HfMoGe (Pnma) (+0.5% uniaxial strain along [010]) was studied in DFT-HSE06, where its average volume per atom equals 17.0 Å³ per atom.

Within DFT-HSE06, tetragonal Pd2InGa (P4/mmm, #123) is found to have an average volume per atom of 16.0 Å³ per atom.

Hf3ZrC4 (P-6m2) was studied in rVV10, where its average volume per atom equals 12.9 Å³ per atom.

cubic Mg4SnSiO8 (F-43m, #216) was studied in PET-OMat-S (machine-learned potential), where its average volume per atom equals 10.7 Å³ per atom.

monoclinic ScSb2Se4Br (C2/m, #12) was studied in DFT-PBEsol, where its average volume per atom equals 25.6 Å³ per atom.

Within MACE-MPA-0 (machine-learned potential), tetragonal Na2CdSnTe4 (I-4, #82) is found to have an average volume per atom of 39.4 Å³ per atom.

monoclinic V3GaO8 (Cm, #8) (under uniaxial strain of -3.6% in the [010] direction) was studied in SevenNet-l3i5 (machine-learned potential), where its average volume per atom equals 11.9 Å³ per atom.

Within mBEEF, orthorhombic ScGaAl2N4 (Pmm2, #25) (biaxially strained by +1% in the (001) plane) is found to have an average volume per atom of 11.7 Å³ per atom.

rhombohedral La2Rh (R-3m, #166) (biaxially strained by -2.4% in the (0001) plane) was studied in DFT-r2SCAN, where its average volume per atom equals 32.0 Å³ per atom.

Within DFT-r2SCAN, tetragonal Si3CGe2 (I-4m2, #119) (under uniaxial strain of -1.2% in the [110] direction) is found to have an average volume per atom of 17.0 Å³ per atom.

monoclinic Bi2Se3 (C2/m, #12) was studied in GFN1-xTB (tight binding), where its average volume per atom equals 25.7 Å³ per atom. Experiment gives Bi2Se3 (R-3m) a volume of 28.38 Å³/atom (diffraction).

monoclinic CaCdAg4S4 (C2/m, #12) was studied in DFT-r2SCAN, where its average volume per atom equals 20.4 Å³ per atom.

Within DFT-PBEsol, rhombohedral Mg2STe (R3m, #160) is found to have an average volume per atom of 27.6 Å³ per atom.

Within BEEF-vdW, orthorhombic ScNi4In (Cmmm, #65) is found to have an average volume per atom of 15.0 Å³ per atom.

Within r2SCAN+D3(BJ), monoclinic YNbO4 (P2/c, #13) is found to have an average volume per atom of 12.1 Å³ per atom. Experimentally, YNbO4 (C2/c) has a volume of 12.22 Å³/atom (diffraction).

Within PET-OMAD-S+D3(BJ) (machine-learned potential), orthorhombic CsRbS2 (Pmc2_1, #26) is found to have an average volume per atom of 28.7 Å³ per atom.

Within TM, trigonal Sc2InN3 (P-3m1, #164) is found to have an average volume per atom of 11.9 Å³ per atom.

Within MACE-MPA-0 (machine-learned potential), orthorhombic Sc3GeSe2 (Immm, #71) is found to have an average volume per atom of 20.7 Å³ per atom.

Within DFT-r2SCAN, β-NiAl (under uniaxial strain of +1% in the [110] direction) is found to have an average volume per atom of 11.8 Å³ per atom. In the lab, unstrained NiAl (Pm-3m) shows a volume of 11.96 Å³/atom (diffraction).

Within HSE06+D3(BJ), monoclinic HfTa2Pt2S10 (C2/m, #12) (biaxially strained by +0.75% in the (100) plane) is found to have an average volume per atom of 19.0 Å³ per atom.

Within DFT-PBEsol, tetragonal Ag2ScBSe4 (I-4, #82) is found to have an average volume per atom of 22.4 Å³ per atom.

Within DFT-r2SCAN, rhombohedral MgTe (R3m, #160) (at a pressure of 1.5 GPa) is found to have an average volume per atom of 32.5 Å³ per atom. Experimentally, MgTe (P63mc) at ambient pressure has a volume of 33.00 Å³/atom (diffraction).

Within DFT-PBEsol, tetragonal MoCo3Al2 (P4/mmm, #123) is found to have an average volume per atom of 11.6 Å³ per atom.

Within GAM, In4Sb3Se (I-42m) is found to have an average volume per atom of 38.6 Å³ per atom.